Simulation summary

Task: estimate the HSE06 result for the (11-20) surface plane of ordered Cd₀.₅Hg₀.₅Te (P3m1, no. 156) (6.9 Å slab).
Answer: average nearest-neighbor distance ⟨dNN⟩ 2.780 Å, extent of the slab's atomic coordinates along the surface normal 4.987 Å and min. internuclear distance 2.752 Å

Task: estimate the HSE06 result for mercury replacing zinc (HgZn) in ordered Mg₀.₂₅Cd₀.₂₅Zn₀.₅Te (Amm2, no. 38) (1 out of 8).
Answer: calculated widest DOS gap near the Fermi level EF 1.883 eV and calculated electronic gap between occupied and empty levels 1.883 eV

Task: estimate the HSEsol+SOC result for Pd2Te2SeS (P21).
Answer: calculated widest DOS gap near the Fermi level EF 0.495 eV and calculated electronic gap between occupied and empty levels 0.495 eV

Q: What does BEEF-vdW give for TaPt12In3 (P4/mmm)?
A: The density of states within about 0.4 eV of the Fermi energy is 0.520 states/eV per atom.

Q: What does r2SCAN give for SrGa₂Al (Pnma, no. 62)?
A: The density of states within about 0.4 eV of the Fermi energy is 0.265 states/eV per atom.

Task: estimate the optB86b-vdW result for the (100) surface plane of Sc₃SnO (P4/mbm, no. 127) (6.2 Å slab) (remark: doubtful: it includes the strain energy of another functional's geometry).
Answer: surface energy γ 1.47 J/m2

Q: What does mBEEF give for zirconium replacing scandium (ZrSc) in ScTaCr₄ (F-43m, no. 216) (1 out of 4)?
A: The ΔE_sub is -0.43 eV.

Task: estimate the r2SCAN result for the (001) surface of Ta8Nb3 (C2/m) (10.9 Å film).
Answer: density of states within about 0.2 eV of the Fermi energy 1.210 states/eV per atom

Q: What does PBEsol give for a neutral molybdenum-on-tungsten antisite (MoW) (next to 4 Mo and 4 W) in ordered W₀.₇₅Mo₀.₂₅ (Fm-3m, no. 225) (supercell size: 32 atoms, chemical potential limit: Mo-rich)?
A: The E_f is 0.00 eV.

Task: estimate the r2SCAN+SOC result for the (11-20) surface plane of YGa₃Al₂ (P-3m1, no. 164) (6.8 Å slab).
Answer: work function φ 3.89 eV

Q: What does PBEsol give for a neutral sulfur-on-cadmium antisite (SCd) (next to 1 S and 3 Se) in Cd₅ZnS₂Se₄ (P31m, no. 157) (36 atoms per supercell)?
A: The net magnetic moment of the simulation cell (spin only) is 1.998 Bohr magnetons and the largest local magnetic moment (spin contribution) is 0.539 Bohr magnetons.

Task: estimate the r2SCAN result for the (101) surface plane of Hf₂Ge (I4/mcm, no. 140) (8.2 Å slab).
Answer: work function φ 3.57 eV

Q: What does PBEsol give for the neutral bromine vacancy (VBr) in ordered K₀.₅Na₀.₅HgBr₃ (R-3, no. 148) (40 atoms per supercell)?
A: The net magnetic moment of the simulation cell (spin only) is 1 Bohr magnetons and the largest local magnetic moment (spin contribution) is 0.367 Bohr magnetons.

Q: What does PBEsol give for CsAu₂P (Cmcm, no. 63)?
A: The calculated band gap Eg is 0.98 eV.

Task: estimate the vdW-DF3-opt2 result for the neutral lanthanum vacancy (VLa) (next to 1 As, 2 S and 3 Te) in La₈AsTe₄S₃ (R-3m, no. 166) (32 atoms per supercell, pure elements as reference) (remark: doubtful: it includes the strain energy of another functional's geometry).
Answer: E_f 2.78 eV

Q: What does HSE06 give for Mo substituting for Fe in FeAuZn (P4/nmm) (1 in 8) (remark: doubtful)?
A: The net magnetic moment of the simulation cell (spin only) is 20.7 Bohr magnetons.

Task: estimate the r2SCAN result for Ir substituting for Co in Ti2Rh2CoCuAl2 (P-4m2) (1 in 4).
Answer: length of lattice vector a 4.259 Å, lattice parameter c 6.035 Å, average distance from the dopant site to its 8 nearest neighbors 2.637 Å and change in average atomic volume 0.753 %

Task: estimate the PBEsol result for a neutral arsenic-on-phosphorus antisite (AsP) in ordered ScP₀.₅As₀.₅ (P4/mmm, no. 123) (32 atoms per supercell).
Answer: density of states within about 0.4 eV of the Fermi energy 0.148 states/eV per atom

In the lab, IrBr3 (C2/m) shows a formation enthalpy of -177.8 kJ/mol (298.15 K).
Q: What does r2SCAN+rVV10 give for IrBr₃ (C2/m, no. 12)?
A: The formation energy is -0.62 eV atom⁻¹.

Measurements on ScRh3 (Pm-3m) find a formation enthalpy of -206.8 kJ/mol (powder, direct synthesis calorimetry).
Task: estimate the PET-OMAD-S (machine-learned potential) result for L12 ScRh₃.
Answer: formation energy -0.60 eV atom⁻¹

Task: estimate the r2SCAN+D4 result for the neutral silicon vacancy (VSi) (site 2 of 2) in Cu₂Si (P-62m, no. 189) (27 atoms per supercell).
Answer: density of states within about 0.4 eV of the Fermi energy 0.266 states/eV per atom

Task: estimate the optB88-vdW result for a neutral indium self-interstitial (Inᵢ) in ordered In₁.₅Al₂.₅N₃P (P3m1, no. 156) (64 atoms per supercell, pure elements as reference) (remark: doubtful: it includes the strain energy of another functional's geometry).
Answer: E_f 5.44 eV

Q: What does r2SCAN give for a neutral oxygen self-interstitial (Oᵢ) in Zr₄CO (Pnc2, no. 30) (24 atoms per supercell, pure elements as reference)?
A: The E_f is -5.54 eV.

Task: estimate the PBEsol result for the (110) surface plane of ZrRhAs (F-43m, no. 216) (8.5 Å slab) (remark: doubtful: the gap is so narrow that the bands may be crossed or inverted).
Answer: calculated band gap Eg 0.14 eV